Computed values

At the SevenNet-0 (machine-learned potential) level, Mg2Zn3O5 (R3m) (-2% uniaxial strain along [0001]) shows an energy relative to the unstrained cell of 2.567 meV/atom and a uniaxial stress, positive in tension of -3.288 GPa.

According to GGA-PBE, ordered Hf₀.₅Zr₀.₅C (R-3m) (-3.6% uniaxial strain along [1-100], other dimensions held) has a mean distance to the nearest neighbour of 2.278 Å, a shortest distance from Zr to its first shell of neighbours of 2.295 Å and a longest distance from Zr to its first shell of neighbours of 2.337 Å.

According to PET-OMat-S (machine-learned potential), TaWAl6 (P4/mmm) has an elastic constant C11 of 124.6 GPa, an elastic constant C12 of 131.0 GPa, an elastic constant C13 of 113.8 GPa, an elastic constant C33 of 151.9 GPa and an elastic constant C44 of 89.54 GPa.

At the GGA-PBEsol level, CaPt₃O₆ (Cmmm) shows a lattice constant a of 7.198 Å, a lattice constant b of 10.13 Å, a lattice constant c of 3.225 Å, a density of 10.19 g/cm³ and a mean distance to the nearest neighbour of 2.024 Å.

According to PET-OMat-S (machine-learned potential), RuCo₃GeSi₃ (R3) (+0.8% uniaxial strain along [11-20]) has a volume of 11.9 Å³/atom.

At the vdW-DF-cx level, Al₄GaB₇N₁₂ (P3m1) (remark: doubtful: it includes the strain energy of another functional's geometry) shows an energy of formation of -1.21 eV/atom.

According to SevenNet-0 (machine-learned potential), ordered CuAl₀.₅Ga₀.₅O₂ (P-3m1) has an elastic constant C44 of 24.16 GPa.

According to mBJ, CsGaSeTe (Fmmm) has a mean electron mass of 0.57 m_e.

At the PBE+D3(BJ) level, HfReS₃Se (P3m1) shows a density of 7.492 g/cm³, a mean distance to the nearest neighbour of 2.486 Å, a lattice constant a of 3.397 Å, a lattice constant c of 11.97 Å and a mean distance from the Hf site to its 6 nearest neighbours of 2.576 Å.

At the bond-order (force field) level, Cd2SeTe (R3m) shows a shear modulus (Hill average) of 17.63 GPa, a Young's modulus (Hill average) of 46.62 GPa, an energy relative to the P3m1 structure of -0.24 meV/atom, a Poisson's ratio (Hill average) of 0.322, a longitudinal speed of sound in a polycrystal of 3.393 km/s and a transverse speed of sound in a polycrystal of 1.737 km/s.

At the GGA-PBEsol level, a sheet of WSSe (on the lattice of SnSSe) (remark: doubtful) shows a density of states within about 0.2 eV of the Fermi level of 0.554 states/eV per atom.

At the GGA-PBEsol level, Pb₂TiSnO₆ (Fm-3m) shows a volume of 12.8 Å³/atom.

At the DFT-LDA level, colquiriite LiCaAlF₆ (remark: doubtful) shows a hole mass (harmonic mean over directions) of 8.032 m_e.

At the SevenNet-l3i5 (machine-learned potential) level, MgLa₂TiO₆ (P4/mmm) shows a volume of 12.2 Å³/atom. Measurements on MgLa2TiO6 (P21/c) find a volume of 12.10 Å³/atom (diffraction).

At the GGA-PBEsol level, PtSi (P4/nmm) shows a density of states within about 0.2 eV of the Fermi level of 0.127 states/eV per atom, a shear modulus (Hill average) of 84.65 GPa, a Young's modulus (Hill average) of 223.0 GPa, a Poisson's ratio (Hill average) of 0.317, a longitudinal speed of sound in a polycrystal of 4.942 km/s and a transverse speed of sound in a polycrystal of 2.558 km/s.

According to r2SCAN+D3(BJ), B₂NP (Amm2) has a theoretical band gap of 1.13 eV.